Simulation summary

Task: estimate the MACE-MPA-0 (machine-learned potential) result for NiCoMoSi<sub>6</sub> (space group #44).
Answer: modulus of rigidity (Hill average) 70.37 GPa, aggregate Young's modulus Y (VRH) 184.9 GPa, VRH Poisson's ratio 0.314, v<sub>L</sub> (polycrystal) 7.098 km/s, polycrystalline transverse sound velocity 3.699 km/s and Debye temperature from elastic constants 514.9 K

Q: What does MACE-MPA-0 (machine-learned potential) give for Co<sub>2</sub>VTa (space group #11)?
A: The formation enthalpy is -0.15 eV/atom.

Task: estimate the DFT-r2SCAN result for In<sub>4</sub>NSb<sub>3</sub> (space group #25).
Answer: DOS within ~0.2 eV of E<sub>F</sub> 0.102 states/eV per atom

Q: What does DFT-PBEsol give for Au<sub>3</sub>Pt<sub>5</sub> (space group #166) (same cell size and shape as Pt<sub>5</sub>Pd<sub>3</sub>)?
A: The calculated band-gap energy is 0.00 eV.

Q: What does DFT-r2SCAN give for Pd<sub>3</sub>Pt<sub>3</sub>Lu<sub>2</sub> (space group #47)?
A: The volumetric mass density is 15.59 g/cc, the mean nearest-neighbour (NN) spacing is 2.857 Å, the length of lattice vector a is 4.021 Å, the unit-cell parameter b is 4.060 Å, the c is 8.182 Å and the average nearest-neighbor distance at the 12-coordinate Lu site is 2.869 Å.

Task: estimate the DFT-PBEsol result for Sc<sub>2</sub>Te<sub>3</sub> (scandium(III) telluride) (space group #70).
Answer: V/N 28.6 Å3/atom
When it is measured, the volume is 29.41 Å³/atom (298 K, diffraction).

Q: What does DFT (LDA) give for MgNi<sub>7</sub> (space group #225) (remark: doubtful: it includes the strain energy of another functional's geometry)?
A: The formation enthalpy is -0.02 eV/atom.

Q: What does optB88-vdW give for In<sub>8</sub>P<sub>7</sub>Sb (space group #115) (remark: doubtful: the gap is so narrow that the bands may be crossed or inverted)?
A: The calculated lowest direct bandgap is 0.139 eV.